Computed values

triclinic B₂Pd₁₃ (101) in P-1 | r²SCAN | surface energy: 1.69 J/m2
cubic ruthenium tetroxide, W_Ru | the study of a defect (r2SCAN+rVV10, against HSE06's band edges) | defect's formation energy in mid-gap, under the growth that favours it: 2.49 eV
tetragonal Gd₅Pd₂Sb in I4/mcm | r²SCAN | volume: 26.4 Å³/atom
orthorhombic BeCu₂SnTe₄ in Pmn2₁ | HSE06 | theoretical band gap: 0.40 eV
cubic Mg₃Se₄Zn in P-43m, carriers: holes | a thermal average over PBEsol's bands (fitted to HSE06's, with spin-orbit coupling) | holes' conductivity mass on HSE06's bands: 1.172 mₑ
hexagonal CGe₃V₅ in P6₃/mcm | r²SCAN | bulk modulus: 139 GPa
NbMo2O6 in P42/mnm, (110) surface | r²SCAN | ionization potential: 5.23 eV
trigonal indium(III) selenide in P-3m1 | r2SCAN+rVV10 | shear modulus: 18 GPa | Young's modulus: 46 GPa
monoclinic I₄MgPb (100) in P2/m | HSE06, as a correction to r2SCAN+rVV10 | ionisation energy by HSE06: 6.27 eV | electron affinity by HSE06 at the most stable face: 3.02 eV
orthorhombic Ge₂Pt₃ (100) in Cmcm | r²SCAN (remark: on the Pt3Ge side of (100), next to Pt) | barrier to splitting gaseous CH4 in r2SCAN: 1.114 eV | barrier to splitting adsorbed CH4 in r2SCAN: 1.18 eV | transition-state energy for splitting CH4 in r2SCAN: 1.11 eV | energy of CH4's fragments side by side in r2SCAN: 0.52 eV
Ti5Si3C in P63/mcm | RPBE (remark: −0.57 eV and −0.60 eV on other faces) | adsorption energy of H by RPBE: -0.81 eV
cubic Mn₃Ta in Fm-3m | r²SCAN | magnetic moment: 0.30 μB/atom
tetragonal NTaW (001) in P4/nmm | r²SCAN | work function: 2.60 eV
cubic GeIn₄S₄ in Pa-3, C_Ge | the study of a defect (r2SCAN, against HSE06's band edges) | defect's formation energy in mid-gap, under the growth that favours it: 2.76 eV
monoclinic InSbSn₃ in P2₁/m | r2SCAN+rVV10 | magnetic moment: 0.00 μB/atom
trigonal Cu₃MgSc₂ in P-3m1 | r²SCAN | bulk modulus: 89 GPa
cubic AlAuV₆ in Pm-3 | r²SCAN | formation energy: -0.16 eV/atom
hexagonal ErMn₆Sn₆ (10-13) in P6/mmm | RPBE | surface energy: 0.97 J/m2
AlB2-type scandium diboride, ISPIN = 1 | r²SCAN | volume: 10.1 Å³/atom [experiment: ScB2 (P6/mmm): volume = 10.08 Å³/atom (diffraction)]
MgBe2Se3 in Cmc21 | r²SCAN | density: 3.89 g/cm³ | energy above competing phases: 33 meV/atom | cohesive energy: 3.90 eV/atom
monoclinic Br₃Cs₂HgI (001) in P2₁/m | r²SCAN | surface energy: 0.10 J/m2
Er2Fe3Si5 in P4/mnc | r²SCAN | bulk modulus: 140 GPa
hexagonal Bi₃Sc₄Te (10-12) in P6₃/mmc | r2SCAN+rVV10 | surface energy: 1.03 J/m2
monoclinic Bi₈CuGa₁₅P₈ (22-1) in C2 | r2SCAN+rVV10 | surface energy: 0.70 J/m2